Simulation summary

| Compound | Symmetry | System | Theory | Remark | Magnetic moment per atom [Bohr magnetons per atom] | measured |
|---|---|---|---|---|---|---|
| spinel Co2TiO4 | Fd-3m | - | WC | - | 0.86 | - |
| Fe$_{2}$OSe | Cmmm | +2% biaxial strain in (001), no Poisson relaxation | PBEsol | - | 0.00 | - |
| KEuHfCrO$_{6}$ | F$\bar{4}$3m | - | HSE06 | - | 0.80 | - |
| PtPd$_{2}$Ni | Pmm2 | - | PBEsol | - | 0.42 | - |
| PbMn3Cr4O12 | Im-3 | - | r2SCAN | - | 1.15 | - |
| Cs$_{4}$Mn$_{3}$HgF$_{12}$ | R$\bar{3}$m | - | r2SCAN | - | 0.25 | - |
| MnSn$_{2}$ | I4/mcm | - | LAK | - | 0.88 | - |
| CrSBr | Pmmn | ferromagnetic | rev-vdW-DF2 | - | 1.00 | CrSBr (orthorhombic layered van der Waals, Pmmn): saturation moment per atom = 0.9167 μB (single crystal, in a saturating field, magnetization) |
| InMnBr$_{3}$ | R3m | - | LAK | not the ground state | 1.00 | - |
| Zr$_{4}$Cr$_{2}$C$_{3}$N$_{3}$ | P4mm | ferromagnetic | PBEsol | - | 0.39 | - |
| TaWCrN3 | P3m1 | - | r2SCAN+rVV10 | - | 0.35 | - |
| RhPt$_{2}$Pd$_{2}$Au$_{3}$ | P2/m | -3% (001) biaxial strain | LDA | doubtful | 0.00 | - |
| Mn2OS | P21/m | -2.4% biaxial strain in the (100) plane, other dimensions held | PBEsol | - | 0.00 | - |
| Ca2TiRuO6 | P4/mmm | - | PBE | doubtful | 0.07 | - |
| Pb$_{2}$TiMnO$_{6}$ | P4/mmm | - | r2SCAN | - | 0.30 | - |
| Co2Bi2Cr2O9 | P21/c | - | r2SCAN | - | 0.00 | - |
| Cd$_{2}$CrMnF$_{10}$ | P2$_{1}$/c | - | PBE+U | - | 0.50 | - |
| SrRuO$_{3}$ | Imma | applied [010]–[100] shear of +1.5% | PBEsol | - | 0.35 | SrRuO3 (Pnma): net moment = 0.324 μB/atom (roughly, extrapolated to 0 K, by SQUID magnetometry, on a single crystal) |
| Nb2WCrN4 | Amm2 | - | PBE | - | 0.19 | - |
| MnFe$_{2}$Ni$_{9}$ | Cmmm | -0.8% (001) biaxial strain | BLYP | - | 1.21 | - |
| Sc$_{2}$Mn$_{2}$N$_{3}$Cl$_{3}$ | P$\bar{6}$m2 | - | RPBE | - | 0.69 | - |
| SmNiFeGa$_{2}$ | I$\bar{4}$m2 | lattice fixed to that of SmNiFeSn$_{2}$ | PBEsol | - | 1.58 | - |
| NiFe | R$\bar{3}$m | - | AM05 | - | 1.61 | Fe0.5Ni0.5 (alloy, Fm-3m): saturation moment per atom = 1.56 μB (single crystal, 300 K, disordered, volume magnetization) |
| Co$_{2}$NiIn$_{3}$ | P$\bar{3}$m1 | - | PBE | - | 0.30 | - |
| spinel CuCrTiS$_{4}$ | Imma | +0.5% (100) biaxial strain | LDA | - | 0.42 | - |
| Sr$_{2}$ZrRuO$_{6}$ | P4/mmm | - | SCAN | doubtful | 0.00 | - |
| Fe$_{2}$CoNi | Pmmm | - | WC | - | 1.85 | - |
| PdNi | R$\bar{3}$m | - | PBE | - | 0.50 | - |
| K$_{3}$VF$_{8}$ | Cmcm | - | PBE+U | - | 0.00 | - |
| La$_{3}$Ti$_{2}$CoO$_{9}$ | P4/mmm | external pressure of 16 GPa | LDA | - | 0.02 | - |
| RuCo$_{3}$GeSi$_{3}$ | R3 | - | LDA | - | 0.08 | - |
| Gd$_{2}$GeMoO$_{8}$ | I$\bar{4}$ | - | PBE+U | - | 1.17 | - |